Cd₄SSe₂Te in Pm, +0.75% (010) biaxial strain
functional: DFT (PBEsol)
mean atomic volume: 28.8 A^3/atom

Mn3Co3S8 in R-3m, +1.2% biaxial strain in the (0001) plane
functional: DFT (PBE)
mean atomic volume: 15.7 A^3/atom

LiMnAs in P4/nmm, uniaxial strain ∥ [110]: +2%
functional: PET-OMat-S (machine-learned potential)
mean atomic volume: 15.1 A^3/atom

CdHgSSe in P3m1
functional: PET-OMat-S+D3(BJ) (machine-learned potential)
mean atomic volume: 27.3 A^3/atom

ordered Al₀.₇₅In₀.₂₅N in Pm3̄m
functional: WC
mean atomic volume: 9.8 A^3/atom

In₂GaAlO₆ in Cm
functional: SevenNet-l3i5 (machine-learned potential)
mean atomic volume: 12.4 A^3/atom

MgCd2ZnO4 in P3m1
functional: DFT (PBEsol)
mean atomic volume: 13.9 A^3/atom

LaCr12C6 in R-3m
functional: DFT (PBE)
mean atomic volume: 10.5 A^3/atom

Cd₂MgSe₃ in I4̄m2
functional: PET-OMat-S+D3(BJ) (machine-learned potential)
mean atomic volume: 27.7 A^3/atom

ordered Zr₀.₅Ti₀.₅Si₂ in F222
functional: MS2
mean atomic volume: 15.3 A^3/atom

Ni₇Au in Fm3̄m
functional: EAM (force field)
mean atomic volume: 11.6 A^3/atom

Ti2TaAl3 in Pmmm, +2% biaxial strain in the (100) plane
functional: DFT (PBE)
mean atomic volume: 17.0 A^3/atom

BP in Fmm2
functional: GFN1-xTB (tight binding)
mean atomic volume: 16.0 A^3/atom
measured: BP (F-43m): volume 11.77 Å³/atom (diffraction)

β-HGaO₂
functional: DFT-LDA
mean atomic volume: 7.6 A^3/atom
measured: HGaO2 (Pnma): volume 8.21 Å³/atom (303 K, diffraction)

TaMoCN in P3m1
functional: DFT-LDA
mean atomic volume: 10.4 A^3/atom

Sn2CGe in P-4m2, at 3 GPa
functional: DFT-LDA
mean atomic volume: 20.0 A^3/atom

Na₄CdTl₃ in P4̄m2, -3% (100) biaxial strain
functional: DFT (PBE)
mean atomic volume: 26.2 A^3/atom

rutile-type ZnF₂, uniaxial strain ∥ [100]: -0.8%
functional: MACE-MPA-0+D3(BJ) (machine-learned potential)
mean atomic volume: 12.0 A^3/atom
measured: unstrained ZnF2 (P42/mnm): volume 11.56 Å³/atom (diffraction)

PbSnS₂ in P1̄
functional: rev-vdW-DF2
mean atomic volume: 25.5 A^3/atom

TiWN2 in Pmm2
functional: BLYP
mean atomic volume: 10.3 A^3/atom

Mg₂CdIn₂SiO₈ in Cm, -1.6% (001) biaxial strain
functional: DFT (PBE)
mean atomic volume: 12.2 A^3/atom

SnHf2SiO8 in Pm
functional: r2SCAN meta-GGA
mean atomic volume: 11.2 A^3/atom

TiCoGe in P6̄2m
functional: MACE-MPA-0 (machine-learned potential)
mean atomic volume: 13.8 A^3/atom

GeSi7 in P-43m, -2.25% biaxial strain in the (001) plane
functional: GFN1-xTB (tight binding)
mean atomic volume: 21.8 A^3/atom

GaSb in Pa3̄
functional: PET-OMat-S (machine-learned potential)
mean atomic volume: 27.4 A^3/atom

WMoS₂Se₂ in P3m1, -4.5% (0001) biaxial strain
functional: PET-MAD-S 1.6+D3(BJ) (machine-learned potential)
mean atomic volume: 17.9 A^3/atom

SbTe₃ in R3m, at a pressure of 4 GPa
functional: DFT (PBEsol)
mean atomic volume: 27.7 A^3/atom

WCo3GeSi3 in R3
functional: MACE-MPA-0 (machine-learned potential)
mean atomic volume: 12.2 A^3/atom

SrLaCuO₄ in I4mm
functional: DFT-LDA
mean atomic volume: 12.5 A^3/atom

Fe₆Co₅Ni in Cmmm, +0.5% (001) biaxial strain
functional: EAM (force field)
mean atomic volume: 11.4 A^3/atom

NbWO₄ in Cmmm, +1.2% (001) biaxial strain
functional: DFT (PBE)
mean atomic volume: 11.8 A^3/atom

Cd₃S₂Se in P3̄m1
functional: MACE-MPA-0+D3(BJ) (machine-learned potential)
mean atomic volume: 20.9 A^3/atom